DFT results

tetragonal NiAu<sub>2</sub>O<sub>4</sub> (space group I4<sub>1</sub>/a), -1% biaxial strain in the (001) plane by PBE -> unit cell dimension a 5.495 angstrom, c 11.25 angstrom, mass density 10.11 g/cc, average distance from each atom to its closest neighbor 1.925 angstrom, d<sub>min</sub>(O–first shell) 1.870 angstrom, maximum distance from O to its first-shell neighbors 2.075 angstrom
Li2Ta2P3Cl3 (space group Amm2) by PBE -> mean atomic volume 18.7 Å3/atom
wurtzite InSb (space group P63mc) by r2SCAN -> mean atomic volume 35.2 Å3/atom; vs experiment: InSb (F-43m): volume = 34.12 Å³/atom (diffraction)
monoclinic RuNiSi<sub>2</sub> (space group P2<sub>1</sub>), +1.6% biaxial strain in the (100) plane by r2SCAN -> lowest q = 0 optical phonon frequency ν<sub>opt</sub> (minus sign if imaginary) 133.6 cm⁻¹
Pd3Nb2S8 (space group Pbam) by r2SCAN -> theoretical energy gap 0.82 eV
HfZr3C2N2 (space group Cm) by PET-MAD-S 1.6 (machine-learned potential) -> shear modulus (VRH average) 159.5 GPa, Hill Young's modulus E<sub>H</sub> 386.1 GPa
defect chalcopyrite CdAl2S4 (space group I-4), at 2 GPa by HSE06@PBE -> theoretical energy gap 4.13 eV; vs experiment: CdAl2S4 (tetragonal, I-4) at ambient pressure: band gap = 4.2 eV (approximate)
trigonal SnSi<sub>5</sub> (space group P3m1), on the lattice of GeSi5 by GFN1-xTB (tight binding) -> elastic stiffness coefficient c<sub>44</sub> 25.41 GPa